Task: estimate the DFT (PBEsol) result for Ga₄Sb₃N in P-43m.
Answer: volume 23 Å³/atom

Q: What does PET-OMat-S (machine-learned potential) give for Sc₂GeSiO₇ in Cm (biaxially strained by +1.6% in the (001) plane)?
A: The energy relative to the unstrained cell is 3.552 meV/atom and the mean in-plane stress, positive in tension is 2.896 GPa.

Q: What does DFT-LDA give for Sn₄Se₃Te in P4mm (cell parameters taken from Pb₄Se₃Te) (remark: doubtful: the gap is so narrow that the bands may be inverted)?
A: The mean electron effective mass is 0.16 m_e.

Q: What does revPBE give for SrCaTi2O6 in P4/mmm (on the lattice of SrCaZr2O6) (remark: doubtful)?
A: The mean electron effective mass is 0.68 m_e.

As measured, NiWO4 (P2/c) has a volume of 10.65 Å³/atom (diffraction).
Q: What does DFT (PBE) give for nickel(II) tungstate in P2/c (AFM stacking of FM (100) layers)?
A: The volume is 11 Å³/atom.

Q: What does DFT (PBEsol) give for FeNiB in Ima2?
A: The lattice constant a is 4.186 Å, the lattice constant b is 4.987 Å, the lattice constant c is 4.958 Å, the density is 8.043 g/cm³, the mean distance to the nearest neighbour is 2.112 Å and the shortest distance from Fe to its first shell of neighbours is 2.125 Å.

Task: estimate the DFT (PBE) result for LaGdCuO₄ in I4mm (biaxially strained by +1.5% in the (001) plane).
Answer: volume 14 Å³/atom

Task: estimate the HSE06@PBE result for Mg₂GeSiN₄ in Pc (+1.6% uniaxial strain parallel to [100]).
Answer: calculated band gap 4.7 eV